Calculated properties

1. TiWGe₂Si₂ (C2): PBE density of states within about 0.2 eV of the Fermi level 0.399 states/eV per atom
2. Nb₅Te₄ (I4/m): r²SCAN density of states within about 0.2 eV of the Fermi level 0.582 states/eV per atom
3. VMoTe4 (P-6m2), on the lattice of WMoTe4: rev-vdW-DF2 (remark: doubtful) density of states within about 0.2 eV of the Fermi level 0.293 states/eV per atom, spin polarisation near the Fermi level -14.44 %
4. LaVO3 (R-3c), +1.5% shear strain between [11-20] and [1-100]: AM05 density of states within about 0.2 eV of the Fermi level 0.570 states/eV per atom, spin polarisation near the Fermi level 89.91 %, largest spin moment on one atom 1.659 μB [experimental value: unstrained LaVO3 (distorted perovskite, Pnma): ordered moment = 1.3 μB (for V, neutron scattering)]
5. CSi7 (Amm2), +1% uniaxial strain along [010], other dimensions held: GFN1-xTB (tight binding) density of states within about 0.2 eV of the Fermi level 0.129 states/eV per atom, energy relative to the unstrained cell 1.078 meV/atom, uniaxial stress, positive in tension 1.807 GPa
6. Sn₂GeSi (R3m): PBE density of states within about 0.2 eV of the Fermi level 0.187 states/eV per atom
7. B2 InRh: PBE density of states within about 0.2 eV of the Fermi level 0.561 states/eV per atom, mean Fermi velocity 4.074 10⁵ m/s
8. Zr₂Ti₃N₅ (R3̄m), uniaxial [11̄00] strain of -1%: PBE density of states within about 0.2 eV of the Fermi level 0.415 states/eV per atom, energy relative to the unstrained cell 1.235 meV/atom, uniaxial stress, positive in tension -3.681 GPa
9. TiTaMo4 (P2/m), -1.5% biaxial strain in the (001) plane: LAK density of states within about 0.2 eV of the Fermi level 0.813 states/eV per atom
10. EuMn₂Sb₂ (P3m1), under an applied pressure of 6 GPa: PBE (remark: doubtful) density of states within about 0.2 eV of the Fermi level 0.876 states/eV per atom, spin polarisation near the Fermi level 48.11 %
11. Mn₃ZnC (Pm3̄m): PBEsol density of states within about 0.2 eV of the Fermi level 0.998 states/eV per atom, spin polarisation near the Fermi level -24.75 %, largest spin moment on one atom 1.956 μB, Drude plasma energy (mean over directions) 3.135 eV, resistivity times mean free path, ρλ (mean over directions) 9.958 10⁻¹⁶ Ω m² [experimental value: ordered moment = 1.6 μB (cubic, for Mn, ferromagnetic cubic phase, between 233 K and 380 K)]
12. SiGe (P6₃/mmc): GFN1-xTB (tight binding) density of states within about 0.2 eV of the Fermi level 0.500 states/eV per atom, mean Fermi velocity 6.370 10⁵ m/s, energy relative to the Imm2 structure 380.0 meV/atom
13. Ag₄PdAuSn₂ (Pm): PBE density of states within about 0.2 eV of the Fermi level 0.310 states/eV per atom
14. Mo: PBE density of states within about 0.2 eV of the Fermi level 0.627 states/eV per atom, mean Fermi velocity 7.837 10⁵ m/s, shear modulus (Hill average) 119.0 GPa, Young's modulus (Hill average) 310.0 GPa, elastic constant C11 463.5 GPa, elastic constant C12 160.1 GPa [experimental value: shear modulus = 122 GPa (298 K), Young's modulus = 343 GPa (298 K, wire), C11 = 463.7 GPa (bcc, 298 K), C12 = 176 GPa (bcc)]
15. NbSe₂, atomically thin sheet: r²SCAN density of states within about 0.2 eV of the Fermi level 0.664 states/eV per atom
16. body-centered cubic Li: BLYP density of states within about 0.2 eV of the Fermi level 0.478 states/eV per atom, mean Fermi velocity 8.318 10⁵ m/s, Drude plasma energy (mean over directions) 6.776 eV, resistivity times mean free path, ρλ (mean over directions) 9.242 10⁻¹⁶ Ω m² [experimental value: plasma energy = 6.4 eV (by fitting optical data)]
17. TaPtS₂Se₂ (C2/m): LDA density of states within about 0.2 eV of the Fermi level 0.544 states/eV per atom
18. WMo₃N₄ (P6̄m2): LDA (VWN) density of states within about 0.2 eV of the Fermi level 0.374 states/eV per atom
19. TiN, in the TiC lattice: PBEsol density of states within about 0.2 eV of the Fermi level 0.443 states/eV per atom, mean Fermi velocity 6.798 10⁵ m/s, Drude plasma energy (mean over directions) 7.455 eV, resistivity times mean free path, ρλ (mean over directions) 6.195 10⁻¹⁶ Ω m² [experimental value: unstrained TiN (Fm-3m): plasma energy = 7 eV]
20. TiSTe, atomically thin sheet: r²SCAN (remark: doubtful) density of states within about 0.2 eV of the Fermi level 0.279 states/eV per atom
21. W₂O₃Te₃ (Cmm2), under an applied pressure of 4 GPa: PBEsol (remark: doubtful) density of states within about 0.2 eV of the Fermi level 0.135 states/eV per atom
22. Ce3Sn (Pm-3m), on the lattice of La3Sn: r²SCAN density of states within about 0.2 eV of the Fermi level 1.782 states/eV per atom, mean Fermi velocity 1.344 10⁵ m/s, spin polarisation near the Fermi level 63.94 %, largest spin moment on one atom 1.378 μB
23. γ′-Pt₃Al, uniaxial [110] strain of -1.5%: PBEsol density of states within about 0.2 eV of the Fermi level 0.646 states/eV per atom, mean Fermi velocity 3.893 10⁵ m/s, energy relative to the unstrained cell 3.616 meV/atom, uniaxial stress, positive in tension -5.104 GPa
24. Pt₂Ge (P6₃/mmc), in the Co₂Ge lattice: PBEsol density of states within about 0.2 eV of the Fermi level 0.405 states/eV per atom